formula & symmetry & system & method & result & expt. \\
\hline
SbAlO3 & R3m & - & vdW-DF-cx & calculated smallest valence-to-conduction band gap at the same k-point 3.163 eV & - \\
Ag$_2$Se$_3$Sn & Cmc2$_1$, #36 & - & PBE0 & calculated smallest valence-to-conduction band gap at the same k-point 1.382 eV & - \\
Al3B4N7 & R3m & +0.5% uniaxial strain along [11-20] & LDA & calculated smallest valence-to-conduction band gap at the same k-point 4.030 eV & - \\
rutile magnesium fluoride & - & - & DD-r2SCANH & calculated smallest valence-to-conduction band gap at the same k-point 13.67 eV & optical gap = 11.8 eV (single crystal) \\
ordered Zr$_{0.5}$Ti$_{0.5}$O$_2$ & P2/c, #13 & (010) in-plane biaxial strain of -1% & r²SCAN & calculated smallest valence-to-conduction band gap at the same k-point 3.847 eV & unstrained Zr0.5Ti0.5O2 (alloy, Pbcn): band gap = 3.65 eV (diffuse reflectance at room temperature) \\
BiO$_3$Sr & C2/m, #12 & - & HSE06 & calculated smallest valence-to-conduction band gap at the same k-point 1.861 eV; optical transition energy (median) 5.345 eV & - \\
tin monoxide & Pmn2$_1$, #31 & (100) in-plane biaxial strain of -0.5% & r2SCAN+D3(BJ) & calculated smallest valence-to-conduction band gap at the same k-point 2.336 eV & unstrained SnO (P4/nmm): smallest direct gap = 2.27 eV \\
HgIInTe & P3m1, #156 & (0001) in-plane biaxial strain of +1.6% & r2SCAN+D3(BJ) & calculated smallest valence-to-conduction band gap at the same k-point 0.873 eV & - \\
Ca$_3$NbO$_9$TaZn & P3m1, #156 & - & mTASK & calculated smallest valence-to-conduction band gap at the same k-point 4.451 eV & - \\
C$_6$Si$_5$Sn & R3, #146 & -1% uniaxial strain parallel to [0001] & r2SCAN+rVV10 & calculated smallest valence-to-conduction band gap at the same k-point 3.067 eV & - \\
C$_{16}$H$_{22}$Br$_6$F$_2$N$_2$Sn & P-1, #2 & - & LDA & calculated smallest valence-to-conduction band gap at the same k-point 1.700 eV & optical gap = 2.58 eV \\
O$_6$Si$_2$Ti & C2, #5 & - & PBE0 & calculated smallest valence-to-conduction band gap at the same k-point 6.990 eV & - \\
LiH4PCO3 & P21/c & +1.2% uniaxial strain along [010] & HSE06+D3(BJ) & calculated smallest valence-to-conduction band gap at the same k-point 7.782 eV & - \\
CdSb2S4 & R-3m & - & HSE06+D3 & calculated smallest valence-to-conduction band gap at the same k-point 1.270 eV; hole effective mass m$_h$* harmonically averaged over directions 1.099 m0 & - \\
Cl$_6$CsHgSb & P312, #149 & - & GW (G₀W₀@HSE06) & calculated smallest valence-to-conduction band gap at the same k-point 4.926 eV & - \\
CsNa2TaSe3O & Cm & - & HSE06 & calculated smallest valence-to-conduction band gap at the same k-point 3.417 eV; hole effective mass m$_h$* harmonically averaged over directions 1.135 m0 & - \\